With MACE-MPA-0 (machine-learned potential), we obtain for Mn3Zn11 [Immm, no. 71] (-1% equibiaxial strain in (001)) a volume of 14.7 Å³/atom.
With DFT-r2SCAN, we obtain for AuRhSe2 [P63/mmc] a volume of 22.0 Å³/atom.
Calculations on V6AlSn [P-3] with DFT-r2SCAN yield a volume of 14.4 Å³/atom.
Calculations on MnAl6 [Cmcm, no. 63] ([010] axis strained uniaxially by -2.4%) with DFT-HSE06 yield a volume of 14.8 Å³/atom.
Calculations on Ta2Au [I4/mmm, no. 139] with EAM (force field) (remark: doubtful: it relaxed to a cell whose proportions differ from the given one's by over 8%) yield a volume of 17.8 Å³/atom.
Calculations on V6WFe [Amm2, no. 38] with HISS yield a volume of 12.9 Å³/atom.
Calculations on SrAgTeBr [P4/nmm, no. 129] with DFT-HSE06 yield a volume of 28.8 Å³/atom.
Calculations on TaOsAgO6 [P312, no. 149] (+1% equibiaxial strain in (0001)) with DFT-r2SCAN yield a volume of 12.7 Å³/atom.
Calculations on Fe5Co2Ni [Cmm2, no. 35] ([100] axis strained uniaxially by -2%) with EAM (force field) yield a volume of 11.5 Å³/atom.
With DFT-r2SCAN, we obtain for Pt7Pd [Fm-3m] (at 3 GPa) a volume of 15.1 Å³/atom.
With MACE-MPA-0 (machine-learned potential), we obtain for Pb7S5Se2 [C2/m, no. 12] a volume of 28.1 Å³/atom.
With DFT (LDA), we obtain for GeCl4 [I-42m] (at 6 GPa) a volume of 20.2 Å³/atom. When GeCl4 (P21/c) at ambient pressure is measured, the volume is 29.76 Å³/atom (193 K, diffraction).
With PET-OMat-S (machine-learned potential), we obtain for In3S4 [C2/m, no. 12] a volume of 23.6 Å³/atom. Experimentally, In3S4 (Fd-3m) has a volume of 22.02 Å³/atom (diffraction).
Calculations on C26H18Se2 [P-1, no. 2] (under 1 GPa) with DFT (LDA) yield a volume of 9.2 Å³/atom. Experimentally, C26H18Se2 (P-1) at ambient pressure has a volume of 11.06 Å³/atom (292 K, diffraction).
With vdW-DF3-opt2, we obtain for Ge3S2Te4 [P3m1, no. 156] a volume of 24.7 Å³/atom.
Calculations on Ga3AlN4 [P3m1, no. 156] ([0001] axis strained uniaxially by +0.8%) with DFT-PBEsol yield a volume of 11.2 Å³/atom.